Simulation summary

Compound & Space group & System & Method & Remark & Result & observed \\
\hline
YRu2B2 & I4/mmm, tetragonal & - & SevenNet-l3i5 (machine-learned potential) & without LO-TO splitting & highest zone-center phonon 472 cm⁻¹ & - \\
Ti2Rh2Co3Ni & Fmmm, orthorhombic & uniaxial strain ε = +1.2% along [001] & PBEsol & - & lowest optical phonon at the zone centre (negative if imaginary) 107.0 cm⁻¹ & - \\
Sc4Se3SCl4 & Fmm2 & +2% biaxial strain in the (001) plane, other dimensions held & r2SCAN+D3(BJ) & - & lowest optical phonon at the zone centre (negative if imaginary) 83.25 cm⁻¹ & - \\
CaIrGe3 & I4mm, tetragonal & - & r2SCAN & - & density 7.675 g/cm³; mean distance to the nearest neighbour 2.574 Å; lattice constant a 4.411 Å; lattice constant c 10.01 Å; mean distance from the Ge site to its first shell of neighbours 2.432 Å & - \\
Cs2RbBi3Te2SSe3 & P1, triclinic & - & PBEsol & - & volume 34.1 Å³ per atom & - \\
Cs2InScS4 & P-3m1, trigonal & - & PBEsol & - & electron effective mass 0.77 electron masses & - \\
ordered In0.2Ga0.8N & I-4m2, tetragonal & - & SevenNet-l3i5 (machine-learned potential) & - & formation energy -0.37 eV per atom & - \\
LaCoNiP2 & I-4m2, tetragonal & (001) biaxial strain, ε = +2% & r2SCAN & - & density of states within about 0.2 eV of the Fermi level 0.421 states/eV per atom; spin polarisation near the Fermi level 4.74 %; largest spin moment on one atom 1.313 μB; energy relative to the unstrained cell 6.353 meV/atom; mean in-plane stress, positive in tension 3.217 GPa & - \\
scheelite-type YVO4 & I41/a & -1% uniaxial strain along [001] & r2SCAN & - & volume 11.7 Å³ per atom & unstrained YVO4 (I41/amd): volume = 13.28 Å³/atom (diffraction) \\
Mg2Zn5STe6 & R3m, rhombohedral & - & PET-OMat-S (machine-learned potential) & - & volume 29.5 Å³ per atom & - \\
IrPt & Pmma, orthorhombic & in the CoPt lattice & HSE06 & - & lowest optical phonon at the zone centre (negative if imaginary) 80.29 cm⁻¹ & - \\
Hg5SSe4 & R3m & - & Stillinger-Weber (force field) & without LO-TO splitting & highest zone-center phonon 335 cm⁻¹ & - \\
NaInSeTe & I2_12_12_1, orthorhombic & - & PBEsol & - & formation energy -0.64 eV per atom & - \\
YWN3 & Pm & -1.2% biaxial strain in the (001) plane & r2SCAN & - & longest distance from Y to its first shell of neighbours 2.379 Å; strain normal to the (001) plane 0.949 % & - \\
K6S2Se & I4/mmm, tetragonal & - & PBEsol & - & mean distance to the nearest neighbour 3.206 Å; lattice constant a 5.255 Å; lattice constant c 22.33 Å; mean distance from the K site to its first shell of neighbours 3.475 Å & - \\
SrCdSi & P6_3/mmc, hexagonal & - & WC & - & formation energy -0.44 eV per atom & - \\
MnRuNiAl & F-43m, cubic & uniaxial strain ε = +1.5% along [001] & r2SCAN & - & lowest optical phonon at the zone centre (negative if imaginary) 204.1 cm⁻¹ & - \\
ScZrZn2 & Amm2, orthorhombic & - & PET-OMAD-S (machine-learned potential) & - & lowest optical phonon at the zone centre (negative if imaginary) 106.3 cm⁻¹ & - \\
Ti2Mo & Fmmm, orthorhombic & in the V2Mo lattice & HSE06 & - & density of states within about 0.2 eV of the Fermi level 1.024 states/eV per atom; mean Fermi velocity 3.936 10⁵ m/s & - \\
MnCrB2 & Amm2, orthorhombic & - & r2SCAN+SOC & - & magnetic moment 0.71 μB per atom & - \\
TaV2Si6 & C222, orthorhombic & - & vdW-DF & - & formation energy -0.23 eV per atom & - \\
ordered In0.75Al0.25N & R3m, rhombohedral & - & optB86b-vdW & doubtful: the gap is so narrow that the bands may be crossed or inverted & calculated smallest direct gap 0.116 eV & - \\
Al3PAsSb & P3m1, trigonal & - & PBEsol & - & elastic constant C13 36.55 GPa; elastic constant C33 135.0 GPa; elastic constant C44 31.63 GPa; Poisson's ratio (Hill average) 0.272; Vickers hardness (empirical estimate) 5.512 GPa; longitudinal speed of sound in a polycrystal 5.718 km/s & - \\
RbBaSb & P6_3/mmc, hexagonal & - & LDA & - & elastic constant C44 13.00 GPa; Poisson's ratio (Hill average) 0.308; longitudinal speed of sound in a polycrystal 2.879 km/s; transverse speed of sound in a polycrystal 1.516 km/s; elastic Debye temperature 150.2 K & - \\